Computed values

| Formula | Symmetry | System | Theory | Remark | Result | measured |
|---|---|---|---|---|---|---|
| VAsBr | P3m1 | atomically thin sheet, 2-layer-thick film | DFT-LDA | - | magnetic moment 0.2 Bohr magnetons per atom | - |
| TiMn2Sn | Ama2 | - | PW91 | doubtful | density of states within about 0.2 eV of the Fermi energy 0.852 states/eV per atom; spin polarization P close to the Fermi level -11.08 %; largest atomic spin magnetic moment 2.192 Bohr magnetons | - |
| TiZr2N3(10-10) | P-3m1 | 11.0 Å slab | MACE-MPA-0 (machine-learned potential) | - | surface formation energy 2.4 J/m2 | - |
| NbVO5 | Cm | - | DFT (PBEsol) | - | min. internuclear distance 1.590 Å | - |
| YAl4N5(100) | C2/m | 13.0 Å slab | HSE06 hybrid DFT | - | computed band-gap energy 1.3 eV | - |
| 2H-WSSe | P6_3mc | - | PET-OMAD-S+D3(BJ) (machine-learned potential) | - | atomic volume 18 A^3/atom | - |
| Ge3Si5 | Amm2 | - | GFN1-xTB (tight binding) | - | computed energy of the lowest unoccupied state relative to the highest occupied state 0.122 eV | - |
| VSiC2 | P6_3mc | point defect Va_C^0 (next to 3 Si and 1 V), calculated in a cell of 32 atoms | DFT (PBE) | - | density of states within about 0.4 eV of the Fermi energy 0.550 states/eV per atom | - |
| In2TeSe | - | sheet | PBE+D3(BJ) | doubtful | electron affinity χ 3.9 eV | - |
| beta-Li3PO4 | Pmn2_1 | point defect S_O (site 2 of 3), 1-in-16 replacement | SevenNet-l3i5 (machine-learned potential) | - | substitutional energy 3.8 eV | - |
| orthorhombic NiGe | - | - | DFT (PBE) | - | atomic volume 14 A^3/atom | volume = 13.40 Å³/atom (diffraction) |
| black As | - | atomically thin sheet, 1-layer-thick film | r2SCAN+D3(BJ) | - | mean nearest-neighbour (NN) spacing 2.466 Å; distance between the outermost atomic planes 2.365 Å; cell parameter a 3.626 Å; length of lattice vector b 4.744 Å | - |